At the DFT (LDA) level, ordered Sc0.5In0.5N (space group P3m1) shows a static dielectric constant of 12.7.
According to rSCAN, YCl3 (space group P6_3/m) (remark: doubtful) has a hole mass (harmonic mean over directions) of 2.156 m_e.
According to DFT-PBE, Sb2AsPO8 (space group C2) has a mean distance from the Sb site to its 4 nearest neighbours of 2.131 Å.
According to SevenNet-0 (machine-learned potential), ordered V5Sn1.5Si1.5 (space group P-62m) has an elastic constant C44 of 45.68 GPa, a Poisson's ratio (Hill average) of 0.350, a longitudinal speed of sound in a polycrystal of 5.682 km/s, a transverse speed of sound in a polycrystal of 2.728 km/s and an elastic Debye temperature of 368.8 K.
At the DFT-PBEsol level, wurtzite CdS (uniaxial strain ε = -1.6% along [11-20]) shows a lowest optical phonon at the zone centre (negative if imaginary) of 40.87 cm⁻¹.
At the HSE06@PBE level, Al3PAs2 (space group P3m1) (under biaxial strain of +1% in the (11-20) plane) shows a computed band gap of 1.99 eV.
At the WC level, Hf2ZrNbO8 (space group P-4m2) (remark: doubtful) shows a density of states within about 0.4 eV of the Fermi level of 0.261 states/eV per atom.
At the MACE-MPA-0+D3(BJ) (machine-learned potential) level, 3R-WS2 (space group R3m) (uniaxial strain ε = +2% along [0001]) shows a volume of 18.0 Å³/atom. In experiments on unstrained WS2 (R3m), the volume is 17.74 Å³/atom (diffraction).
According to DFT-PBEsol, a freestanding sheet of ordered In0.5Ga0.5Se (uniaxial Δa/a_0 = +1.6%, with a the shortest lattice vector) has a lattice constant a of 3.923 Å, a lattice constant b of 20.04 Å, a mean distance to the nearest neighbour of 2.519 Å, a height between the outermost atoms of 5.266 Å, a shortest distance from Ga to its first shell of neighbours of 2.452 Å and a longest distance from Ga to its first shell of neighbours of 2.604 Å.
According to DFT-PBE, PtNi5 (space group Cmmm) (-1% uniaxial strain along [001]) has a lattice constant a of 3.629 Å, a lattice constant b of 10.83 Å, a lattice constant c of 3.582 Å, a density of 11.52 g/cm³, a mean distance to the nearest neighbour of 2.502 Å and a shortest distance from Ni to its first shell of neighbours of 2.478 Å.
At the DFT-PBEsol level, TaNbSiGe (space group Pmm2) (at 1.5 GPa) shows a density of states within about 0.2 eV of the Fermi level of 0.371 states/eV per atom.
At the r2SCAN+D3(BJ) level, alpha-AlLiO2 (space group R-3m) (under biaxial strain of +0.75% in the (0001) plane) shows a hole mass (harmonic mean over directions) of 1.744 m_e.
At the DFT-PBEsol level, B3AlN2As2 (space group P3m1) shows a volume of 11.1 Å³/atom.
According to DFT-PBEsol, B11 AgTi (space group P4/nmm) (under biaxial strain of -0.8% in the (110) plane) has a volume of 16.5 Å³/atom. In the lab, unstrained AgTi (P4/mmm) shows a volume of 17.17 Å³/atom (diffraction).
According to DFT-PBEsol, CdZn2Mg3S3Se3 (space group P31m) has a hole mass (harmonic mean over directions) of 0.340 m_e.
According to DFT-PBEsol, NiCoMn2P2 (space group P2_1/m) (shear strain of +3% between the [001] and [010] directions) has a density of states within about 0.4 eV of the Fermi level of 0.586 states/eV per atom, a spin polarisation near the Fermi level of -40.20 %, a largest spin moment on one atom of 2.363 μB, an energy relative to the unstrained cell of 3.518 meV/atom and a shear stress of 3.447 GPa.